DFT results

TiVO4 (Cmmm, no. 65), biaxial ε_∥ = +2.4%, (100) plane by PBEsol → volume per atom 10.4 A^3/atom
WMo2S4Se2 (Cm, no. 8), under uniaxial strain of +0.75% in the [010] direction by PBE+D3(BJ) → hole effective mass (harmonic mean over directions) 0.716 m_e, strain energy per atom 0.589 meV atom⁻¹, applied uniaxial stress (σ > 0 for tension) 1.494 GPa
BiAlO3 (Pmm2), at 12 GPa by PBEsol → D(E) averaged from about 0.2 eV below to about 0.2 eV above E_F 0.359 states/eV per atom
Fe2CoPd (Cmmm, no. 65) by PBEsol (remark: doubtful) → D(E) averaged from about 0.2 eV below to about 0.2 eV above E_F 0.814 states/eV per atom, spin polarization near E_F -65.03 %
HfZrO4 (Cmmm, no. 65), under uniaxial strain of +3% in the [100] direction by HSE06@PBE → calculated E_gap 5.47 eV
Y3LuO6 (R3, no. 146), biaxial ε_∥ = +1.2%, (0001) plane by SevenNet-0 (machine-learned potential) → volume per atom 14.8 A^3/atom
α-Mg3Sb2, biaxial ε_∥ = +1%, (11-20) plane by PBEsol+D3(BJ) → lowest zone-center optical phonon frequency (negative if imaginary) 79.99 cm-1
C2Si (P3m1, no. 156), biaxial ε_∥ = -3.6%, (0001) plane by PW91 → calculated direct gap E_g,dir 2.799 eV
t-ZrO2, (001) biaxial strain, ε_∥ = +3.6%, ε_⊥ = 0 by rigid-ion Morse (force field) (remark: doubtful) → strain energy per atom 63.62 meV atom⁻¹, mean biaxial stress (tension positive) 23.58 GPa
Sn3In (Pm-3m) by PBE (remark: doubtful) → D(E) averaged from about 0.2 eV below to about 0.2 eV above E_F 0.692 states/eV per atom, average band velocity magnitude at E_F 7.179 10⁵ m/s
HfTi7Si8 (Pm, no. 6), +1% uniaxial deformation along [010], cell otherwise fixed by MACE-MPA-0 (machine-learned potential) → strain energy per atom 1.229 meV atom⁻¹, applied uniaxial stress (σ > 0 for tension) 2.596 GPa
In4CN3 (Pm-3m, no. 221) by PBE → D(E) averaged from about 0.2 eV below to about 0.2 eV above E_F 0.327 states/eV per atom
InGaSSe, two-dimensional crystal, both in-plane lattice constants changed by +1% by PBEsol → calculated E_gap 1.32 eV
wurtzite GaP by GFN1-xTB (tight binding) → volume per atom 22.5 A^3/atom; vs expt.: GaP (F-43m): volume 20.24 Å³/atom (diffraction)
CrMoN2 (R-3m) by PBE (remark: not the ground state) → D(E) averaged from about 0.2 eV below to about 0.2 eV above E_F 0.568 states/eV per atom, spin polarization near E_F 37.72 %, maximum spin magnetic moment on a single atom 2.646 μ_B
GaTe, two-dimensional crystal by HSE06@PBE → calculated E_gap 2.18 eV